DFT results

With DFT-PBE, we obtain for WMoCuAl5 (No. 123) a density of states within about 0.2 eV of the Fermi level of 0.124 states/eV per atom.
Calculations on indium(III) phosphide (No. 186) (at 10 GPa) with r²SCAN+D4 (remark: without LO-TO splitting) yield a top optical phonon of 390 cm⁻¹. Experiment gives InP (zinc blende, F-43m) at ambient pressure a highest zone-centre phonon of 305 cm⁻¹ (single crystal, 300 K, Raman scattering).
Calculations on ZrSSe (No. 11) (on the lattice of SnSSe) with r²SCAN+D3(BJ) yield a calculated smallest direct gap of 1.145 eV.
Calculations on LaLuSi2O7 (C2) (+6.75% shear strain between [100] and [010]) with DFT-PBE yield a mean electron mass of 0.55 electron masses.